Calculated properties

| crystal | space group | case | functional | remark | result | experiment |
|---|---|---|---|---|---|---|
| BiSF | P3m1 | sheet, 3 layers | r²SCAN+D3(BJ) | - | cleavage energy Ecl 0.6 J/m2 | - |
| Ta2NbIr | P42/mmc | - | SOGGA | - | N(E) within ~0.4 eV of EF 0.636 states/eV per atom | - |
| Mg3Zr4 | I4/mmm | - | PBEsol | - | V/N 22 Å3/atom | - |
| Li2NiIn | F-43m | Au substituting for Li (next to 4 Li and 4 Ni), 1 in 16 | PBEsol | - | ΔE_sub -0.6 eV | - |
| CdSiAsP | I212121 | - | HSE06 | - | computed energy gap 1.9 eV | - |
| SrMo15 | R-3m | close pair | HSE06 | - | N(E) within ~0.4 eV of EF 0.477 states/eV per atom | - |
| Fe4 Ge6 Hf1(100) surface | I-42m, No. 121 | slab thickness = 9.1 Å | LDA | - | net magnetization 0.3 Bohr magnetons per atom | - |
| Al1 Cu1 Pt2 | P4/mmm, No. 123 | - | MVS | - | N(E) within ~0.4 eV of EF 0.212 states/eV per atom | - |
| ordered Zn0.25Cd0.75Se | Amm2, No. 38 | - | HSE06 | - | strong-absorption edge at α = 10 × 10⁴ cm⁻¹ 3.461 eV; refractive index at a wavelength of 193 nm 2.151; imaginary refractive index (193 nm) 1.464 | - |
| Hf4 Pd3 Rh1 | Pm, No. 6 | zinc atom occupying a palladium lattice site (site 2 of 3), substituted fraction x = 1/12 | MS-PBEl | - | N(E) within ~0.4 eV of EF 0.738 states/eV per atom | - |
| Cu2 Pt3 | P4/m, No. 83 | - | HISS | - | N(E) within ~0.2 eV of EF 0.554 states/eV per atom | - |
| Hf1 Ta3 V8 | P3m1, No. 156 | bismuth atom occupying a tantalum lattice site (next to 4 Ta and 12 V), 11.1% Bi substitution | TM | - | N(E) within ~0.4 eV of EF 1.193 states/eV per atom | - |
| Fe1 Nb6 Sn1 | Pm-3, No. 200 | zinc atom occupying an iron lattice site, substituted fraction x = 1/4 | rev-vdW-DF2 | doubtful: it includes the strain energy of another functional's geometry | ΔE_sub -0.3 eV | - |
| Mn1 P1 Rh1 | P31m, No. 157 | - | mBEEF | - | N(E) within ~0.4 eV of EF 0.406 states/eV per atom; spin polarization near the Fermi level -45.80 %; maximum atom-resolved spin moment 3.539 Bohr magnetons | - |
| Au1 Ga1 S2(11-20) surface | R-3m, No. 166 | slab thickness = 5.4 Å | HSE06 | doubtful: the cell's symmetry or starting geometry may have kept it from a lower structure | computed energy gap 2.3 eV | - |
| URh2Ge2 | Cmme | Sn substituting for Ge (5-fold site), 1 in 12 | PBEsol | not the ground state | lattice parameter a 5.872 Å; cell length b 5.876 Å; lattice parameter c 10.05 Å; average bond length at the dopant site (5 nearest neighbors) 2.584 Å; lattice volume change on a per-atom basis 1.704 % | - |
| Fe1 Pt2 Ti1 | P4/mmm, No. 123 | - | r2SCAN | doubtful | N(E) within ~0.4 eV of EF 0.447 states/eV per atom; spin polarization near the Fermi level -59.20 %; maximum atom-resolved spin moment 2.859 Bohr magnetons | - |
| Au1 Co4 Sc1 | F-43m, No. 216 | neutral scandium antisite on the gold site, 24-atom cell, chemical potentials of the pure elements | r2SCAN | - | defect formation energy -1.3 eV | - |
| Ba1 Ge3 Pt1 | I4mm, No. 107 | - | r2SCAN | - | V/N 22 Å3/atom | volume = 21.31 Å³/atom (293 K, diffraction) |
| LaPdIn2 | Cmcm | (001) surface, 18.7 Å film | mBEEF | - | vacuum work function 4.0 eV | - |
| ordered Mg0.5Cd0.5Se0.5Te0.5 | R3m, No. 160 | - | PBEsol | - | G_Hill 13.92 GPa; Young's modulus (Voigt–Reuss–Hill average) 37.66 GPa; C11 67.47 GPa; C12 34.30 GPa; C13 28.85 GPa; C33 65.77 GPa | - |
| Ag2 In1 Mg2 | - | (100) surface slab, around 8 Å in thickness, indices relative to the ordered structure's axes | PBEsol | - | N(E) within ~0.2 eV of EF 0.396 states/eV per atom | - |
| Au2 Ba1(110) surface | I41/amd, No. 141 | slab thickness = 7.8 Å | PET-OMat-S (machine-learned potential) | - | γ_surf 0.4 J/m2 | - |
| Ag8 Au2 In1 | C2/m, No. 12 | - | r²SCAN+rVV10+SOC | - | N(E) within ~0.4 eV of EF 0.262 states/eV per atom | - |